Computed values

We ran GGA-PBEsol on YZn<sub>5</sub> (P6/mmm) and found that its average volume per atom is 16.2 Å3/atom. In the lab, YZn5 (P6/mmm) shows a volume of 17.00 Å³/atom (diffraction).

When TiMo3S8 (P-6m2) (-3% biaxial strain in the (0001) plane) is calculated with GFN1-xTB (tight binding) (remark: doubtful: it relaxed to a cell whose proportions differ from the given one's by over 8%), the average volume per atom is 16.9 Å3/atom.

We ran GGA-PBE on LaSnPd<sub>2</sub> (P4/mmm) and found that its average volume per atom is 21.9 Å3/atom.

When MgPdTe<sub>4</sub> (P2<sub>1</sub>/c) ((010) plane strained biaxially by -0.5%) is calculated with PET-MAD-S 1.6 (machine-learned potential), the average volume per atom is 27.3 Å3/atom.

When Hf<sub>2</sub>P (P-62m) ((0001) plane strained biaxially by +3%) is calculated with MACE-MPA-0 (machine-learned potential), the average volume per atom is 18.5 Å3/atom.

When Rb<sub>4</sub>HCl<sub>3</sub> (P4/mmm) ((100) plane strained biaxially by -1%) is calculated with GGA-PBEsol, the average volume per atom is 33.0 Å3/atom.

We ran GGA-PBEsol on InS (Fm-3m) and found that its average volume per atom is 21.8 Å3/atom. In experiments on InS (Pnnm), the volume is 23.29 Å³/atom (diffraction).

We ran GGA-PBEsol on Fe<sub>3</sub>Co<sub>2</sub>Ni<sub>7</sub> (Pmm2) ((001) plane strained biaxially by +1.2%) and found that its average volume per atom is 10.7 Å3/atom.

When ScCrH<sub>2</sub> (Pmmm) is calculated with GGA-PBEsol, the average volume per atom is 10.0 Å3/atom.

When PtPd<sub>2</sub> (I4/mmm) is calculated with EAM (force field), the average volume per atom is 14.7 Å3/atom.

When LiBiHf<sub>2</sub>O<sub>6</sub> (C2/m) ((001) plane strained biaxially by +1.6%) is calculated with MACE-MPA-0+D3(BJ) (machine-learned potential), the average volume per atom is 15.0 Å3/atom.

We ran GGA-PBE on BaHf<sub>2</sub>O<sub>6</sub>Sr (I-42m, #121) and found that its average volume per atom is 14.4 Å3/atom.

When Sr<sub>2</sub>FeO<sub>3</sub>Cl (P4/nmm) (uniaxial strain ε = -3% along [110]) is calculated with PET-OMat-S (machine-learned potential), the average volume per atom is 16.3 Å3/atom. Measurements on unstrained Sr2FeO3Cl (P4/nmm) find a volume of 15.72 Å³/atom (diffraction).

We ran PET-MAD-S 1.6 (machine-learned potential) on Zr<sub>5</sub>CN<sub>4</sub> (R-3m) (pressurized to 6 GPa) and found that its average volume per atom is 12.0 Å3/atom.

When W<sub>2</sub>Mo<sub>2</sub>Te<sub>5</sub>SSe<sub>2</sub> (Cm) is calculated with rVV10, the average volume per atom is 24.3 Å3/atom.

We ran r²SCAN on Nb<sub>2</sub>Cr<sub>2</sub>CN (P4mm) ((001) plane strained biaxially by -0.75%) and found that its average volume per atom is 11.2 Å3/atom.

We ran PET-OMat-S (machine-learned potential) on LuSc<sub>2</sub>N<sub>3</sub> (P-3m1) and found that its average volume per atom is 12.2 Å3/atom.

We ran LDA on Al2PAs (R3m) (at 2 GPa) and found that its average volume per atom is 20.9 Å3/atom.

We ran r²SCAN on GeSb2Se2Te2 (Imm2) (at 2 GPa) and found that its average volume per atom is 28.6 Å3/atom.

We ran PET-OMAD-S (machine-learned potential) on AgCu (P4/mmm) (uniaxial strain ε = -1.5% along [001]) and found that its average volume per atom is 14.0 Å3/atom.

We ran r²SCAN+D3(BJ) on In<sub>4</sub>Ga<sub>4</sub>SSe<sub>7</sub> (P3m1) and found that its average volume per atom is 26.6 Å3/atom.

We ran PBEsol+D3(BJ) on CaCuO<sub>2</sub> (P4/mmm) and found that its average volume per atom is 11.1 Å3/atom.

We ran vdW-DF-cx on PbF4 (I4/mmm) (at 2 GPa) and found that its average volume per atom is 14.4 Å3/atom. As measured, PbF4 (I4/mmm) at ambient pressure has a volume of 14.48 Å³/atom (diffraction).

We ran GGA-PBE on HfPdSi (Pnma) and found that its average volume per atom is 16.3 Å3/atom. When it is measured, the volume is 16.05 Å³/atom (diffraction).

We ran r²SCAN+D3(BJ) on WMoTe4 (P21/m) and found that its average volume per atom is 25.9 Å3/atom.

When B<sub>2</sub>NP (P-6m2) (pressurized to 1.5 GPa) is calculated with vdW-DF, the average volume per atom is 13.3 Å3/atom.

We ran GGA-PBEsol on Ba<sub>2</sub>SrTi<sub>3</sub>O<sub>9</sub> (Pm) ((001) plane strained biaxially by +1.2%) and found that its average volume per atom is 12.6 Å3/atom.

We ran rigid-ion Morse (force field) on GeSi<sub>3</sub>O<sub>8</sub> (P321) (P321-type order, 12% pairs of dissimilar atoms) and found that its average volume per atom is 17.5 Å3/atom.

We ran SevenNet-0+D3(BJ) (machine-learned potential) on SnGe<sub>2</sub>SiO<sub>8</sub> (Cmm2) and found that its average volume per atom is 9.8 Å3/atom.

When Sn<sub>3</sub>ZnO<sub>4</sub> (R3m) is calculated with rev-vdW-DF2, the average volume per atom is 17.0 Å3/atom.

We ran MACE-MPA-0 (machine-learned potential) on TiCrO<sub>4</sub> (Pmn2<sub>1</sub>) and found that its average volume per atom is 11.3 Å3/atom.

When Mg<sub>2</sub>TiGeO<sub>6</sub> (R3) is calculated with r²SCAN, the average volume per atom is 9.9 Å3/atom.